DFT results

POF (No. 4), +1.2% uniaxial strain along [001]
functional: SG4
electron effective mass: 1.42 m_e

AgSn2Se3 (C2/m), C2/m order
functional: r2SCAN
volume: 24.4 Å³/atom

rhombohedral LaAlO3 (No. 167)
functional: MS1
theoretical smallest direct gap: 4.600 eV
lab value: band gap = 5.6 eV (single crystal, optical measurement)

urea (CH4N2O) (P-421m)
functional: r²SCAN+D3(BJ)
electron effective mass: 0.76 m_e

Au3AlSbBi (P21/m)
functional: r2SCAN
remark: doubtful: it includes the strain energy of another functional's geometry
formation energy: -0.09 eV/atom

ordered AlTe0.5Se0.5 (No. 187)
functional: MACE-MPA-0+D3(BJ) (machine-learned potential)
remark: without LO-TO splitting
highest zone-center phonon: 400 cm-1

ordered Sn0.625Si0.375 (No. 115)
functional: PBEsol
formation energy: 0.13 eV/atom

CoLi7 (Fm-3m)
functional: PET-OMat-S (machine-learned potential)
remark: not the ground state
volume: 16.2 Å³/atom

Sr2MoO5 (No. 107)
functional: AM05
formation energy: -2.58 eV/atom

Rh2NiCuAl4 (No. 38)
functional: LDA
density of states within about 0.2 eV of the Fermi level: 0.383 states/eV per atom

ordered Si1.5Ge0.5C3 (No. 8)
functional: mBJ
theoretical smallest direct gap: 1.884 eV

W3TaS2Se4Te2 (No. 156)
functional: HSE06+D3(BJ)
remark: doubtful: it includes the strain energy of another functional's geometry
formation energy: -0.60 eV/atom